C6H10Cl6N4Sn (P21/c): calculated and measured properties

Volume
- calculated, r2SCAN+rVV10: 13.29 Å³/atom
- measured: 13.70 Å³/atom (223 K, diffraction)